{"formula": "CoNiSn4", "sg": "R-3m", "xc": "r2SCAN+rVV10", "DOS within ~0.2 eV of E_F [states/eV per atom]": 0.324}
{"formula": "BaS3", "sg": "P-421m", "case": "+1.5% biaxial strain in the (001) plane", "xc": "DFT-HSE06", "volume per atom [Å^3/atom]": 25.6, "observed": "unstrained BaS3 (P21212): volume = 24.16 Å³/atom (diffraction)"}
{"formula": "ZrNi2Si2", "sg": "I4/mmm", "case": "under uniaxial strain of +1.5% in the [001] direction, other dimensions fixed", "xc": "DFT-PBEsol", "theoretical E_gap [eV]": 0.00}
{"formula": "zinc-blende AlP", "sg": "F-43m", "case": "-1.5% biaxial strain in the (111) plane", "xc": "GFN1-xTB (tight binding)", "volume per atom [Å^3/atom]": 21.0}
{"formula": "LiAuSi2", "sg": "P-6m2", "xc": "DFT-HSE06", "remark": "doubtful: the gap is so narrow that the bands may be inverted", "electron effective mass [m_e]": 0.35}
{"formula": "PtAu5", "sg": "C2/m", "xc": "DFT-r2SCAN", "volume per atom [Å^3/atom]": 17.1}
{"formula": "TiTa3Si2", "sg": "Fmm2", "xc": "DFT-r2SCAN", "heat of formation [eV per atom]": -0.65}
{"formula": "MgBeZnSe3", "sg": "P3m1", "case": "+3.6% shear strain between [1-100] and [0001]", "xc": "DFT-PBEsol", "minimum optical phonon frequency ω_min at the Γ point (imaginary modes negative) [cm-1]": 42.30, "⟨ε_∞⟩": 6.048, "directionally averaged long-wavelength refractive index": 2.459}
{"formula": "o-hafnium oxide", "sg": "Pca21", "case": "-1% equibiaxial strain in (100)", "xc": "DFT-PBEsol", "energy relative to the unstrained structure [meV per atom]": 2.940, "mean in-plane normal stress in the tension-positive convention [GPa]": -4.264}
{"formula": "CdSn3Te4", "sg": "P4/mmm", "xc": "DFT-HSE06", "volume per atom [Å^3/atom]": 31.1}
{"formula": "AuZn", "sg": "Pmma", "xc": "DFT-HSE06", "DOS within ~0.4 eV of E_F [states/eV per atom]": 0.191}
{"formula": "GaBrI2", "sg": "P-1", "case": "8 GPa", "xc": "HSE06+D3", "longest Br–X distance (X = first-shell neighbor) [angstrom]": 2.280, "relative change in volume ΔV/V_0 [%]": -34.87}
{"formula": "CSi3", "sg": "P-3m1", "xc": "DFT-PBEsol", "volume per atom [Å^3/atom]": 14.5}
{"formula": "Ba2FeO3", "sg": "Immm", "xc": "PBEsol+SOC", "theoretical E_gap [eV]": 0.00}
{"formula": "La4Se3O4", "sg": "Amm2", "case": "-1.6% equibiaxial strain in (010)", "xc": "DFT-r2SCAN", "volume per atom [Å^3/atom]": 20.7, "observed": "unstrained La4Se3O4 (Amm2): volume = 21.02 Å³/atom (298 K, diffraction)"}
{"formula": "TiAuAl", "sg": "Immm", "xc": "rSCAN", "volume per atom [Å^3/atom]": 16.2}
{"formula": "CdZn2STe2", "sg": "I-4m2", "case": "uniaxial [001] strain of -3%", "xc": "Stillinger-Weber (force field)", "minimum optical phonon frequency ω_min at the Γ point (imaginary modes negative) [cm-1]": 71.99}
{"formula": "trirutile-type MgBi2O6", "case": "uniaxial [001] strain of +3%", "xc": "AM05", "volume per atom [Å^3/atom]": 13.0}
{"formula": "Al8P4As3Sb", "sg": "P3m1", "xc": "HISS+SOC", "theoretical E_gap [eV]": 0.96}
{"formula": "Cd3Y6Al2In", "sg": "Immm", "xc": "DFT-HSE06", "DOS within ~0.4 eV of E_F [states/eV per atom]": 0.492}
{"formula": "SrCuSn2Si", "sg": "I4mm", "xc": "DFT-HSE06", "heat of formation [eV per atom]": -0.26}
{"formula": "stannite Cu2CdSnS4", "sg": "I-42m", "xc": "DFT-r2SCAN", "remark": "without LO-TO splitting", "highest phonon wavenumber at q = 0 (without LO–TO splitting) [cm-1]": 346}
{"formula": "Sr2MgB2S6", "sg": "C2/m", "xc": "DFT-r2SCAN", "volume per atom [Å^3/atom]": 21.2}
{"formula": "KGeO6I", "sg": "P312", "case": "-1.2% uniaxial strain along [1-100]", "xc": "optB86b-vdW", "volume per atom [Å^3/atom]": 14.8}
{"formula": "YTaSb", "sg": "P4/nmm", "xc": "DFT-r2SCAN", "volume per atom [Å^3/atom]": 23.2}
{"formula": "MoNi2Zn", "sg": "P4/mmm", "xc": "DFT-HSE06", "remark": "without LO-TO splitting", "highest phonon wavenumber at q = 0 (without LO–TO splitting) [cm-1]": 266}
{"formula": "Y3InN", "sg": "Pm-3m", "case": "+1.5% equibiaxial strain in (001)", "xc": "DFT-r2SCAN", "volume per atom [Å^3/atom]": 22.8}
{"formula": "Mg2BiN3", "sg": "Cmc21", "xc": "GW (G0W0 from r2SCAN)", "theoretical E_gap [eV]": 1.58}
{"formula": "NaICl6", "sg": "R-3", "xc": "DFT-HSE06", "minimum optical phonon frequency ω_min at the Γ point (imaginary modes negative) [cm-1]": 58.27}
{"formula": "TiIrCuAl6", "sg": "P4mm", "xc": "PET-OMat-S (machine-learned potential)", "remark": "without LO-TO splitting", "highest phonon wavenumber at q = 0 (without LO–TO splitting) [cm-1]": 379}
{"formula": "NaLiAg2HfS4", "sg": "P-42m", "case": "-1% equibiaxial strain in (001)", "xc": "PET-OMat-S (machine-learned potential)", "volume per atom [Å^3/atom]": 24.9}
{"formula": "Mg2Zn3S4Te", "sg": "R3m", "xc": "PET-OMAD-S (machine-learned potential)", "remark": "without LO-TO splitting", "highest phonon wavenumber at q = 0 (without LO–TO splitting) [cm-1]": 384}